Simulation summary

Q: What does r2SCAN-L give for orthorhombic S3 Sr1 Y2 in No. 71?
A: The average volume per atom is 23 Å³/atom.

Q: What does r2SCAN+D3(BJ) give for triclinic C9H5F3MoO3 in No. 1 (under 8 GPa)?
A: The average volume per atom is 9 Å³/atom.
In the lab, C9H5F3MoO3 (P1) at ambient pressure shows a volume of 12.06 Å³/atom (123 K, diffraction).

Task: estimate the PBEsol+D3(BJ) result for rhombohedral B6 Sb1 in No. 166.
Answer: average volume per atom 10 Å³/atom

Task: estimate the MACE-MPA-0 (machine-learned potential) result for Pb2BiTaO6 in P4/mmm.
Answer: average volume per atom 16 Å³/atom